Computed values

Crystal, Symmetry, System, measured, Method, Remark, Result
Co1 Ge1 Pt7 Sn3, Pm, -, -, PBE, -, largest spin moment on one atom 0.570 μB
europium zinc selenide (Eu2ZnSe3), I4/mmm, -, -, r²SCAN, -, largest spin moment on one atom 6.429 μB
Pb2FeTaO6, Fm-3m, "+3% uniaxial strain along [111], other dimensions held", "unstrained Pb2FeTaO6 (alloy, R3m): ordered moment = 3.08 μB (for Fe, 10 K, neutron powder diffraction)", r²SCAN, not the ground state, "largest spin moment on one atom 3.983 μB; energy relative to the unstrained cell 10.46 meV/atom; uniaxial stress, positive in tension 8.319 GPa"
manganese zinc fluoride (Mn3ZnF8), P-42m, -1.2% uniaxial strain parallel to [001], -, PBEsol, -, "largest spin moment on one atom 4.467 μB; energy relative to the unstrained cell 0.858 meV/atom; uniaxial stress, positive in tension -1.588 GPa"